{"compound": "cubic SrTiO3", "space_group": "Pm-3m", "system": "-1.2% biaxial strain in the (111) plane", "method": "SevenNet-l3i5 (machine-learned potential)", "ΔE vs. the undeformed cell [meV/atom]": 3.706, "direction-averaged in-plane stress σ_ip (positive for tension) [GPa]": -4.091}
{"compound": "La5Ga2Sn", "space_group": "I4/mcm, tetragonal", "method": "PBEsol", "V/N [Å³/atom]": 29}
{"compound": "Sc5Ni", "space_group": "P63/mmc, hexagonal", "method": "PBEsol+DMFT", "long-time d-shell moment in the paramagnet (maximum over sites) [μB]": 0.030, "largest instantaneous d-electron local moment [μB]": 1.010, "m*/m_band": 1.009}
{"compound": "β-FeSi2", "system": "biaxial ε_∥ = -1.5%, (100) plane", "method": "HSE06", "unit-cell parameter a [Å]": 9.854, "b-axis length [Å]": 7.536, "cell length c [Å]": 7.612, "crystallographic density D_x [g/cm³]": 5.265, "average nearest-neighbour interatomic distance [Å]": 2.272, "shortest Si nearest-neighbour distance [Å]": 2.267, "lab value": "FeSi2 (Cmce): a = 9.877, b = 7.8, c = 7.832 Å (300 K, neutron powder diffraction, on the paper's own axes); unstrained FeSi2 (Cmce): density 4.9 g/cm³ (300 K)"}
{"compound": "ordered TiIn0.8Ga0.2", "space_group": "P4/mmm, tetragonal", "system": "+3% uniaxial deformation along [110]", "method": "r²SCAN-L", "density of states N(E) averaged over approximately E_F ± 0.2 eV [states/eV per atom]": 0.806}
{"compound": "Mg4TaNbO9", "space_group": "P3c1, trigonal", "method": "r²SCAN", "calculated band gap [eV]": 4.4}
{"compound": "Sr2CdH6", "space_group": "I4/mmm, tetragonal", "method": "MS2", "V/N [Å³/atom]": 13}
{"compound": "thortveitite-type In2Ge2O7", "space_group": "C2/m", "method": "r²SCAN", "average nearest-neighbor distance at the 5-coordinate In site [Å]": 2.170}